DFT results

HfZr2TiN2(010) surface [Amm2, #38], film thickness 15.2 Å | DFT (r2SCAN) (remark: doubtful: it includes the strain energy of another functional's geometry) | surface formation energy: 2.38 J m-2
MgMnAu2(110) surface [Fm-3m, #225], film thickness 6.8 Å | DFT (r2SCAN) | nearest-neighbor distance averaged over all atoms: 2.757 Å | geometric slab thickness excluding atomic radii: 4.699 Å | minimum distance between any two atoms: 2.709 Å
MgCu2SnSe4 [I-42m, #121], neutral selenium vacancy defect (VSe), 32 atoms per supercell | DFT (r2SCAN) | average nearest-neighbor outward relaxation at the defect site: 0.584 Å | maximum displacement of a host atom from its unrelaxed position: 1.785 Å
ordered HgTe0.5S0.5 [P1, #1] | PET-OMAD-S+D3(BJ) (machine-learned potential) | average volume per atom: 24.6 Å^3/atom
InBi [P-6m2, #187] | r²SCAN+SOC | average volume per atom: 30.0 Å^3/atom; vs lab value: InBi (P4/nmm): volume = 29.88 Å³/atom (diffraction)
Sc3GaAlN5(010) surface [Imm2, #44], film thickness 4.4 Å | hybrid DFT (HSE06) | surface formation energy: 1.02 J m-2
Pb2Sn6Se7S [Cm, #8] | r²SCAN+rVV10 | formation energy from the elements: -0.51 eV/atom
CuInSTe [Cc, #9], phosphorus replacing tellurium (PTe), on 1 of 8 sublattice sites | PBEsol+D3 (remark: doubtful: it includes the strain energy of another functional's geometry) | substitutional energy: 0.49 eV
La4SnSbSe2 [P2/m, #10], neutral antisite antimony on the selenium sublattice (SbSe) (site 1 of 2), 32 atoms per supercell | DFT (PBEsol) | DOS within ~0.4 eV of E_F: 0.374 states/eV per atom
LaAgAl4Ge2 [R-3m, #166], neutral antisite germanium on the aluminum sublattice (GeAl) (4-fold site), 32 atoms per supercell | DFT (PBEsol) | DOS within ~0.4 eV of E_F: 0.315 states/eV per atom
Hf2Pt9Ga [P4/mmm] | HISS | DOS within ~0.4 eV of E_F: 0.281 states/eV per atom
NaH2I [P21/m], Ca substituting for Na, 25% Ca | r²SCAN+D3(BJ) | total spin moment m_s of the cell: 1 Bohr magnetons | maximum site-projected spin moment: 0.184 Bohr magnetons
MnAu2Ga [Fm-3m, #225] | hybrid DFT (HSE06) (remark: doubtful: it includes the strain energy of another functional's geometry) | formation energy from the elements: -0.26 eV/atom
cinnabar-type HgSe, hafnium replacing mercury (HfHg), on 1 of 12 sublattice sites | DFT (PBEsol) | average distance from the dopant site to its 2 nearest neighbors: 2.584 Å | atomic volume change ΔΩ/Ω_0: 5.580 %
In2GaAlP4 [Pm, #6], neutral gallium vacancy defect (VGa) (site 1 of 2), supercell size: 32 atoms, reference: pure elements | DFT (r2SCAN) | formation energy: 4.61 eV
Ta3MoGa2C2 [P3m1, #156], lead replacing gallium (PbGa) (next to 6 Ga and 6 Ta), on 1 of 8 sublattice sites | r²SCAN+SOC | DOS within ~0.4 eV of E_F: 0.411 states/eV per atom
Sc2Rh5GaB2 [P4/mbm, #127], carbon replacing boron (CB), on 1 of 8 sublattice sites | PET-MAD-S 1.6 (machine-learned potential) | substitutional energy: 2.11 eV
Y3Cu(110) surface [P4/mmm, #123], film thickness 7.3 Å | DFT (LDA) | theoretical band gap E_g: 0.00 eV
CdHg5STe5 [Cm, #8], neutral antisite tellurium on the mercury sublattice (TeHg) (site 5 of 5), supercell size: 36 atoms, reference: pure elements | DFT (r2SCAN) | formation energy: 1.63 eV
VCuAl [I4mm, #107], neutral antisite vanadium on the aluminum sublattice, 27 atoms per supercell | DFT (PBEsol) | DOS within ~0.4 eV of E_F: 0.648 states/eV per atom
Mo2Ir3Co3 [Amm2] | DFT (r2SCAN) | magnetic moment: 0.46 μB/atom
defect chalcopyrite MnGa2S4, tin replacing gallium (SnGa) (site 1 of 2), on 1 of 10 sublattice sites | DFT (LDA) (remark: doubtful: it includes the strain energy of another functional's geometry) | substitutional energy: 1.36 eV
TiPt8 [I4/mmm, #139], germanium replacing platinum (GePt) (next to 11 Pt and 1 Ti), 2.5% Ge-doped | DFT (r2SCAN) | DOS within ~0.4 eV of E_F: 0.764 states/eV per atom
Y5SnS4 [I4/m, #87], bromine replacing sulfur (BrS), on 1 of 12 sublattice sites | mBEEF (remark: doubtful: it includes the strain energy of another functional's geometry) | substitutional energy: 1.99 eV